Computed values

According to GW (G₀W₀@PBEsol), MgZn5S6 in C222 (uniaxial strain ε = -1% along [001]) has a computed electronic band gap of 3.4 eV.
At the PET-OMAD-S (machine-learned potential) level, AgSe in I4/m (uniaxial strain ε = +2.4% along [001]) shows an E_strain of 5.194 meV/atom and a uniaxial stress (tension positive) of 2.911 GPa.
According to GGA-PBEsol, ordered AlAs0.8P0.2 in I-4 (remark: doubtful) has a CBM effective mass of 0.31 m_0.
At the r²SCAN level, RbScGaF7 in Imma shows a ΔEf of -3.5 eV/atom.
According to GFN1-xTB (tight binding), SnSi5N8 in F-43m has a lowest optical-branch frequency at the BZ center (negative for an imaginary mode) of 169.4 cm^-1.
At the HSE06+D3 level, α-nitrogen (N) (under an applied pressure of 8 GPa) shows a computed smallest direct gap of 8.620 eV. Experimentally, N2 (Pa-3) has an optical gap of 8.5 eV (film, 6 K, VUV absorption).
At the LDA level, HfZrAg in I4mm shows a ΔEf of -0.1 eV/atom.
At the r²SCAN level, AgNi8CuSn2 in P3m1 shows a volume of 13 A^3/atom.